| formula | symmetry | method | remark | result | lab value |
|---|---|---|---|---|---|
| MnCr2O6 | P42/mnm | DFT (PBE) | - | largest site-resolved magnetic moment 2.15 μB; magnetisation μ_0M 0.14 T; magnitude of the spin polarisation P at the Fermi energy 100 %; E(lowest non-FM order) − E(FM) -6 meV per magnetic atom | - |
| InCrO3 | R3c | r2SCAN+U | - | largest site-resolved magnetic moment 2.46 μB; magnetisation μ_0M 0.63 T; E(lowest non-FM order) − E(FM) 1 meV per magnetic atom | InCrO3 (Pnma): ordered moment = 2.5 μB (for Cr, 1.5 K, neutron powder diffraction) |
| CrFeP | Pnma | DFT (r2SCAN) | - | largest site-resolved magnetic moment 2.64 μB; magnetisation μ_0M 0.00 T; E(lowest non-FM order) − E(FM) -295 meV per magnetic atom | - |
| niobium ditelluride (NbTe2) | R-3m | r2SCAN+rVV10 | - | largest site-resolved magnetic moment 0.11 μB; magnetisation μ_0M 0.02 T; magnitude of the spin polarisation P at the Fermi energy 1 %; E(lowest non-FM order) − E(FM) 0.0 meV per magnetic atom | - |
| Ca2BC2 | I4/mmm | DFT (r2SCAN) | - | largest site-resolved magnetic moment 0.03 μB; magnetisation μ_0M 0.03 T; magnitude of the spin polarisation P at the Fermi energy 26 % | - |
| beryllium chromite (BeCr2O4) | Fd-3m | r2SCAN+U | - | largest site-resolved magnetic moment 2.38 μB; magnetisation μ_0M 0.00 T; E(lowest non-FM order) − E(FM) -128 meV per magnetic atom | BeCr2O4 (olivine, Pnma): ordered moment = 2.8 μB (for Cr, Cr II site, neutron diffraction) |
| Rb2VO(P2O7) | Pnma | r2SCAN+U | the magnetic order is undecided | largest site-resolved magnetic moment 0.71 μB; magnetisation μ_0M 0.05 T | - |
| La3CrAs5 | P63/mcm | DFT (PBE) | - | largest site-resolved magnetic moment 2.33 μB; magnetisation μ_0M 0.00 T; magnitude of the spin polarisation P at the Fermi energy 0.0 %; E(lowest non-FM order) − E(FM) -10 meV per magnetic atom | - |
| RaBaFe4O8 | P-31m | r2SCAN+U | - | largest site-resolved magnetic moment 3.65 μB; magnetisation μ_0M 0.00 T; E(lowest non-FM order) − E(FM) -323 meV per magnetic atom | - |
| Fe8Co7Cu | Pm-3m | DFT (r2SCAN) | - | largest site-resolved magnetic moment 3.07 μB; magnetisation μ_0M 2.32 T; magnitude of the spin polarisation P at the Fermi energy 18 %; E(lowest non-FM order) − E(FM) 227 meV per magnetic atom | - |
| iron trifluoride (FeF3) | P21 | r2SCAN+U | - | largest site-resolved magnetic moment 4.10 μB; magnetisation μ_0M 0.00 T; E(lowest non-FM order) − E(FM) -105 meV per magnetic atom | FeF3 (R-3c): saturation magnetisation = 0.004 T (300 K, weak ferromagnetic moment); FeF3 (pyrochlore, Fd-3m): ordered moment = 3.32 μB (for Fe, neutron diffraction) |
| Ag2Fe4Se2S5 | C2 | DFT (r2SCAN) | - | largest site-resolved magnetic moment 3.38 μB; E(lowest non-FM order) − E(FM) -485.4 meV per magnetic atom | - |
| full-Heusler Co2CrAl | - | r2SCAN+rVV10 | - | largest site-resolved magnetic moment 1.52 μB; magnetisation μ_0M 0.78 T; magnitude of the spin polarisation P at the Fermi energy 98 %; E(lowest non-FM order) − E(FM) 38 meV per magnetic atom | saturation moment per atom = 0.325 μB (low temperature compared to Tc, SQUID magnetometry) |
| FeRh4Al3 | I4/mmm | DFT (r2SCAN) | - | largest site-resolved magnetic moment 3.41 μB; magnetisation μ_0M 0.00 T; magnitude of the spin polarisation P at the Fermi energy 0.0 %; E(lowest non-FM order) − E(FM) -32.3 meV per magnetic atom | - |
| iron(II) chloride (FeCl2) | C2/m | r2SCAN+U | the magnetic order is undecided | largest site-resolved magnetic moment 3.63 μB; magnetisation μ_0M 0.00 T; E(lowest non-FM order) − E(FM) 0.0 meV per magnetic atom | FeCl2 (R-3m): ordered moment = 4.2 μB (for Fe, 4.2 K); FeCl2 (phase not stated): saturation magnetisation = 0.758 T (single crystal, along c, 1.3 K, field-induced saturation of a metamagnet) |
| Mn4Co3GaC | P4/nmm | DFT (r2SCAN) | - | largest site-resolved magnetic moment 2.96 μB; magnetisation μ_0M 1.88 T; magnitude of the spin polarisation P at the Fermi energy 15 %; E(lowest non-FM order) − E(FM) 35.6 meV per magnetic atom | - |
| CmFe2AsN | Cmcm | DFT (r2SCAN) | - | largest site-resolved magnetic moment 6.51 μB; magnetisation μ_0M 0.12 T; magnitude of the spin polarisation P at the Fermi energy 34 %; E(lowest non-FM order) − E(FM) -119 meV per magnetic atom | - |
| tungsten trifluoride (WF3) | R-3c | DFT (r2SCAN) | - | largest site-resolved magnetic moment 1.42 μB; magnetisation μ_0M 0.00 T; E(lowest non-FM order) − E(FM) -61.4 meV per magnetic atom | - |
| KNiAuF6 | I-4m2 | hybrid DFT (HSE06) | - | largest site-resolved magnetic moment 1.69 μB; magnetisation μ_0M 0.00 T; E(lowest non-FM order) − E(FM) -5 meV per magnetic atom | - |
| lithium nickelate (LiNiO2) | C2/m | r2SCAN+U | - | largest site-resolved magnetic moment 1.42 μB; magnetisation μ_0M 0.35 T; magnitude of the spin polarisation P at the Fermi energy 100 %; E(lowest non-FM order) − E(FM) 7 meV per magnetic atom | - |
| Fe3Co | P4/mmm | DFT (r2SCAN) | - | largest site-resolved magnetic moment 2.87 μB; magnetisation μ_0M 2.48 T; magnitude of the spin polarisation P at the Fermi energy 18 %; E(lowest non-FM order) − E(FM) 220 meV per magnetic atom | Fe3Co (phase not stated): saturation magnetisation = 2.504 T (298 K) |
| SrLaCuFeO5 | Pmmm | r2SCAN+U | - | largest site-resolved magnetic moment 3.71 μB; magnetisation μ_0M 0.00 T; E(lowest non-FM order) − E(FM) -54 meV per magnetic atom | - |
| LuMnGe | Pnma | DFT (r2SCAN) | - | largest site-resolved magnetic moment 3.68 μB; magnetisation μ_0M 0.00 T; magnitude of the spin polarisation P at the Fermi energy 0.0 %; E(lowest non-FM order) − E(FM) -72 meV per magnetic atom | - |
| NaCo2OsO6 | Fdd2 | r2SCAN+U | - | largest site-resolved magnetic moment 2.57 μB; magnetisation μ_0M 0.10 T; E(lowest non-FM order) − E(FM) 2 meV per magnetic atom | - |